DFT results

Crystal & Space group & System & Theory & Remark & Result & measured \\
\hline
C4H10N2O4 & P212121 & under an applied pressure of 8 GPa & r2SCAN+D3(BJ) & without LO-TO splitting & ω_max(Γ) 3622 cm⁻¹ & - \\
Ti2Nb2CoAl7 & Imm2 & - & TASK & - & total magnetic moment per atom 0.1 μ_B/atom & - \\
Sc4GeSe3 & Cmmm & - & WC & - & D(E) averaged from about 0.2 eV below to about 0.2 eV above EF 0.450 states/eV per atom & - \\
ReRh5Ni2 & I4/mmm & at 8 GPa & DFT-PBEsol & - & change in cell volume -2.627 % & - \\
BAl4P4As & I-4 & - & DD-r2SCANH & - & calculated electronic band gap 2.1 eV & - \\
Mn2Fe5Ni & Imm2 & - & DFT-PBEsol & - & total magnetic moment per atom 0.4 μ_B/atom & - \\
C4H8N10O8 & P-1 & - & r2SCAN+D3(BJ) & - & volume per atom 9 Å³ per atom & volume = 9.79 Å³/atom (296 K, diffraction) \\
Y2Ga2Se & R-3m & +3% biaxial strain in (0001), no Poisson relaxation & PET-MAD-S 1.6 (machine-learned potential) & - & strain energy Es 22.07 meV per atom; avg. in-plane stress (+ = tension) 4.894 GPa & - \\
Rb2ZnCl2Br2 & I4/mmm & - & SevenNet-l3i5 (machine-learned potential) & - & isotropic shear modulus μ (Hill approximation) 5.25 GPa; VRH-averaged elastic modulus E 14.12 GPa; second-order elastic constant C11 25.72 GPa; second-order elastic constant C12 9.48 GPa; second-order elastic constant C13 9.68 GPa; second-order elastic constant C33 26.79 GPa & - \\
In8Sb2AsP3 & Pm & - & DFT-r2SCAN & - & Debye temperature from elastic constants 231.9 K & - \\
2H-BaNiO3 & - & - & TPSS & - & me* 1.41 m_e & - \\
MnRu2Ga & R-3m & +0.75% biaxial strain in the (10-10) plane & DFT-HSE06 & - & volume per atom 14 Å³ per atom & - \\
BaSr2CaSb2O & I4mm & - & DFT-HSE06 & doubtful: it includes the strain energy of another functional's geometry & ΔEf -1.7 eV atom⁻¹ & - \\
CoCu4In & F-43m & (001)-plane biaxial strain: +1.6% & DFT-r2SCAN & doubtful: the cells may be in different spin or electronic states, so their differences needn't come from the stated change & volume per atom 13 Å³ per atom & - \\
IrSn & Pm-3m & - & DFT-HSE06 & - & volume per atom 17 Å³ per atom & IrSn (P63/mmc): volume = 19.05 Å³/atom (diffraction) \\
TiRu2RhAl2 & P4mm & - & DFT-r2SCAN & - & volume per atom 14 Å³ per atom & - \\